LAK run on B2Al2N3As (Pmm2) (remark: doubtful: it includes the strain energy of another functional's geometry) finished: ΔHf = -0.49 eV per atom
OFR2 run on YLiS₂ (I4₁/amd, no. 141) finished: ΔHf = -2.01 eV per atom
r²SCAN run on Sc₂O₂Se (P3̄m1, no. 164), -1% uniaxial strain parallel to [0001] finished: a-axis lattice constant = 3.599 Å, cell length c = 6.398 Å, density = 4.647 g/cm3, mean distance to the closest neighbouring atom = 2.256 Å, minimum first-shell distance around O = 2.118 Å, longest center-to-vertex distance in the O coordination polyhedron = 2.138 Å
GW (G0W0@r2SCAN) run on wurtzite ZnTe (P6₃mc, no. 186), +2.4% equibiaxial strain in (0001), other strain components zero finished: calculated Eg^dir = 2.255 eV [measured: ZnTe (P63mc): band gap 2.3 eV (nanostructure, micro-photoluminescence of single nanowires at room temperature)]